DFT results

Formula; Symmetry; Case; lab value; Method; Remark; Result
NiCoZnSi; F-43m; at 6 GPa; -; PET-OMat-S (machine-learned potential); -; average volume per atom 11.2 Å³ per atom
ZrTiNbN₃; P3m1, #156; shear strain of +5.4% between the [11-20] and [0001] directions; -; DFT-PBEsol; -; "average DOS within approximately ±0.2 eV of the Fermi level 0.398 states/eV per atom; energy relative to the unstrained structure 20.03 meV/atom; shearing stress (τ) 11.55 GPa"
LiNbO3; C2/m; -; LiNbO3 (R3c): smallest direct gap 4.12 eV (optical absorption); PBE0@PBE; -; theoretical min. direct gap 6.444 eV
MnCdTe₂; R3m, #160; -; -; DFT (LDA); not the ground state; E_f -0.12 eV/atom
B₄N₃P; Cm, #8; -1.5% isotropic strain within the (001) plane; -; GFN1-xTB (tight binding); -; electron effective mass 1.53 m0
PtPd₃Ni₂Si₃; Amm2, #38; uniaxially strained by -1% along [001]; -; DFT-PBEsol; -; "unit-cell parameter a 3.545 Å; cell parameter along the b axis 10.59 Å; unit cell dimension c 6.210 Å; crystallographic density Dx 10.20 g/cm^3; mean nearest-neighbor separation 2.356 Å; shortest Pt nearest-neighbour distance 2.372 Å"
YSeH; P-6m2; +1.2% uniaxial strain along [11-20]; unstrained YSeH (P-6m2): c = 3.888 Å; DFT-PBEsol; -; "unit cell dimension c 3.839 Å; crystallographic density Dx 5.823 g/cm^3; mean nearest-neighbor separation 2.424 Å; shortest H nearest-neighbour distance 2.186 Å; longest H bond length in the first coordination shell 2.203 Å; average Poisson strain -0.235 %"
CuAu-I ordered In₀.₅Ga₀.₅As; P-4m2, #115; +3% uniaxial deformation along [110], cell otherwise fixed; -; PBE+D3(BJ); -; lowest optical phonon frequency at Γ (imaginary shown as negative) 60.37 1/cm
EuSi₆; Cmcm, #63; -; -; DFT (LDA); -; "average DOS within approximately ±0.4 eV of the Fermi level 0.556 states/eV per atom; spin polarization near the Fermi level 47.81 %; max. atomic spin moment ms 6.551 μ_B"
SiCO4; P63mc; -; -; DFT-PBEsol; -; "unit-cell parameter a 4.857 Å; unit cell dimension c 7.919 Å; crystallographic density Dx 2.137 g/cm^3; mean nearest-neighbor separation 1.406 Å"
MgZnO2; R3m; -; -; DFT-PBEsol; -; "shear modulus (VRH average) 42.77 GPa; isotropic Young's modulus in the Voigt–Reuss–Hill (VRH) scheme 115.9 GPa; elastic stiffness c11 214.2 GPa; elastic stiffness c12 104.5 GPa; elastic stiffness c13 83.95 GPa"
WSiC2; P3m1; -2.4% biaxial strain in the (10-10) plane; -; DFT-PBE; -; "unit cell dimension c 10.88 Å; crystallographic density Dx 8.611 g/cm^3; mean nearest-neighbor separation 1.920 Å; shortest W nearest-neighbour distance 1.980 Å; longest W bond length in the first coordination shell 2.088 Å; strain along the (10-10) plane normal 1.947 %"
InBAsBi; R3m, #160; -; -; PBE+D3(BJ); -; "crystallographic density Dx 7.765 g/cm^3; mean nearest-neighbor separation 2.334 Å; unit-cell parameter a 3.354 Å; unit cell dimension c 26.98 Å; average distance from the Bi site to its first coordination shell 2.456 Å"
cesium-I; -; uniaxially strained by -0.8% along [001]; -; vdW-DF2; -; "average DOS within approximately ±0.2 eV of the Fermi level 0.975 states/eV per atom; mean Fermi velocity ⟨vF⟩ 6.436 10⁵ m/s"
PbGe3Se4; Pm; +3% biaxial strain in the (001) plane, other dimensions held; -; GLLB-SC; -; harmonic mean of the directional hole effective masses 0.821 m0
ordered SnGeTe₂.₂₅S₀.₇₅; P1, #1; -4.5% uniaxial deformation along [100], cell otherwise fixed; -; rVV10; -; "mean nearest-neighbor separation 2.565 Å; shortest S nearest-neighbour distance 2.268 Å; longest S bond length in the first coordination shell 2.289 Å"
wurtzite mercury telluride; P6₃mc, #186; -; HgTe (4-coordinated): bulk modulus 42.3 GPa; DFT-PBE; -; bulk modulus K 34 GPa
Hf₂NbN₃; Immm, #71; -; -; LAK; -; average DOS within approximately ±0.2 eV of the Fermi level 0.294 states/eV per atom
gallium(II) sulfide; -; sheet, uniaxial ΔL/L0 = +1% along the in-plane direction orthogonal to a shortest lattice vector; -; HSE06@PBE; -; theoretical min. direct gap 3.229 eV
Ba2SrZr3O9; Pmm2; -; -; MACE-MPA-0 (machine-learned potential); -; E_f -3.37 eV/atom
Ba₃TiV₂O₉; P-3m1, #164; -; -; DFT-r2SCAN; -; net magnetization 0.13 μB per atom
high-temperature clinoenstatite (MgSiO3); C2/c; +1% uniaxial strain along [010]; -; DFT-PBEsol; -; "harmonic mean of the directional hole effective masses 3.362 m0; energy relative to the unstrained structure 0.327 meV/atom; uniaxial stress (+ tensile, − compressive) 1.178 GPa"
MnZn; Pm-3m, #221; -; Mn0.50Zn0.50 (alloy, β1, CsCl type, Pm-3m): ordered moment 3.4 μB (for Mn, canted, total Mn moment, neutron diffraction); DFT-PBEsol; -; "average DOS within approximately ±0.2 eV of the Fermi level 0.519 states/eV per atom; mean Fermi velocity ⟨vF⟩ 2.821 10⁵ m/s; spin polarization near the Fermi level -45.34 %; max. atomic spin moment ms 2.758 μ_B"
CrOsHgZn; P4mm; at 8 GPa; -; DFT-PBE; -; "average DOS within approximately ±0.2 eV of the Fermi level 0.876 states/eV per atom; mean Fermi velocity ⟨vF⟩ 2.704 10⁵ m/s; spin polarization near the Fermi level 52.36 %; max. atomic spin moment ms 2.803 μ_B"